C5H9NO6S (P-1): theory against experiment

Volume
- calculated, r²SCAN+rVV10: 9.33 Å³/atom
- calculated, HSE06+D3: 9.704 Å³/atom
- calculated, rVV10: 9.612 Å³/atom
- calculated, PET-OMAD-S+D3(BJ) (machine-learned potential): 9.258 Å³/atom
- calculated, r²SCAN+D3(BJ): 9.443 Å³/atom
- experiment: 10.08 Å³/atom (295 K, diffraction)